Calculated properties

Formula	Space group	System	measured	Functional	Remark	Result
TaNb3Co4	I4mm	-	-	SevenNet-l3i5 (machine-learned potential)	doubtful: it relaxed to a cell whose proportions differ from the given one's by over 8%	cell volume per atom 14.1 A^3/atom
zinc blende CdSe	-	-	CdSe (P63mc): volume = 28.05 Å³/atom (diffraction)	DFT-r2SCAN	-	cell volume per atom 28.9 A^3/atom
Ti4Cu3Ni3	Cmmm	1 + 1 superlattice	-	MACE-MPA-0 (machine-learned potential)	-	compression modulus 134 GPa
Sr$_{4}$Ag$_{4}$AsPBi$_{2}$	P3m1	(1,1) superlattice	-	DFT-r2SCAN	-	cell volume per atom 27.3 A^3/atom
NaAgCu$_{2}$Zr$_{2}$S$_{6}$	Amm2	(1,1) superlattice	-	DFT-PBEsol	doubtful	hole eff. mass (directional harmonic avg.) 0.549 m₀
YAuO$_{2}$	P6$_{3}$/mmc	-	-	DFT-PBEsol	doubtful	hole eff. mass (directional harmonic avg.) 0.787 m₀
CoIrPt$_{2}$Cu$_{2}$	C2/m	(1,1) superlattice	-	DFT-PBEsol	-	ρ$_{calc}$ 16.15 g/cm³; ⟨d$_{NN}$⟩ 2.595 Å; cell parameter a 11.59 Å; cell parameter along the b axis 2.668 Å; length of lattice vector c 5.204 Å; conventional unit cell angle β 101.0 deg
Rb$_{2}$Al$_{2}$AsP	P2/c	(2,2) superlattice	-	rSCAN	doubtful: it includes the strain energy of another functional's geometry	ΔE$_{f}$ -0.57 eV per atom
NbPd$_{2}$	Immm	-	-	DFT (LDA)	-	cell volume per atom 14.9 A^3/atom
β-RbCuC$_{2}$	-	-	-	DFT-r2SCAN	-	median ħω of optical transitions 4.413 eV
Mg$_{4}$Ru$_{2}$CuAg	P4/mmm	(1,1) superlattice	-	r²SCAN+SOC	-	theoretical energy band gap 0.00 eV
ordered InAs$_{0.5}$P$_{0.5}$	P4/nmm	(2,2) superlattice	-	MACE-MPA-0 (machine-learned potential)	-	G$_{Hill}$ 30.08 GPa; isotropic Young's modulus in the Voigt–Reuss–Hill (VRH) scheme 79.01 GPa; VRH Poisson's ratio 0.313; polycrystalline longitudinal sound velocity 4.204 km s⁻¹; S-wave velocity of the polycrystalline material 2.192 km s⁻¹; elastic Debye temperature θ$_{D}$ 259.6 K
Pt$_{3}$Au	Pm$\bar{3}$m	-	-	TM	doubtful: it includes the strain energy of another functional's geometry	ΔE$_{f}$ 0.06 eV per atom
Cd$_{4}$MgHgSe$_{4}$Te$_{2}$	Pmm2	(1,1) superlattice	-	PBEsol+D3	-	cell volume per atom 28.7 A^3/atom
Ba$_{2}$AlGaSn$_{2}$H$_{2}$	P3m1	(2,2) superlattice	-	DFT-r2SCAN	-	hole eff. mass (directional harmonic avg.) 0.135 m₀
HfZrCu$_{2}$Ga$_{2}$	P$\bar{6}$m2	(2,2) superlattice	-	r²SCAN+SOC	-	cell volume per atom 16.2 A^3/atom
WV2Re2Al	Pm	2 + 2 superlattice	-	DFT-HSE06	-	cell volume per atom 14.7 A^3/atom
WC$_{2}$	R$\bar{3}$m	-	-	DFT-PBEsol	-	density of electronic states g(E) within roughly 0.4 eV on either side of the Fermi level 0.269 states/eV per atom
PdPtB	Pmn2$_{1}$	(1,1) superlattice	-	DFT-HSE06	-	theoretical energy band gap 0.00 eV
B2 VFe	-	-	ordered moment = 0.9 μB (for Fe, ordered alloy, sublattice average, slight atomic disorder, neutron diffraction)	DFT-r2SCAN	doubtful	density of electronic states g(E) within roughly 0.4 eV on either side of the Fermi level 0.953 states/eV per atom; spin polarization around the Fermi energy 39.75 %; maximum site-projected spin moment 1.840 μB
RbAlS$_{2}$	Ama2	-	-	DFT-HSE06	-	cell volume per atom 32.4 A^3/atom
orthorhombic NiSi	Pnma	-	volume = 12.15 Å³/atom (diffraction)	DFT-r2SCAN	-	cell volume per atom 11.9 A^3/atom
Mn$_{2}$Mo$_{2}$Fe	P4/m	(1,1) superlattice	-	DFT-PBEsol	-	net spin moment 0.75 μB/atom
Sn2Pb2SSeTe2	R-3m, No. 166	(4,4) superlattice	-	PET-MAD-S 1.6 (machine-learned potential)	-	G$_{Hill}$ 23.05 GPa; isotropic Young's modulus in the Voigt–Reuss–Hill (VRH) scheme 58.82 GPa; C$_{11}$ 72.70 GPa; C$_{12}$ 24.87 GPa; C$_{13}$ 34.16 GPa; C$_{33}$ 61.92 GPa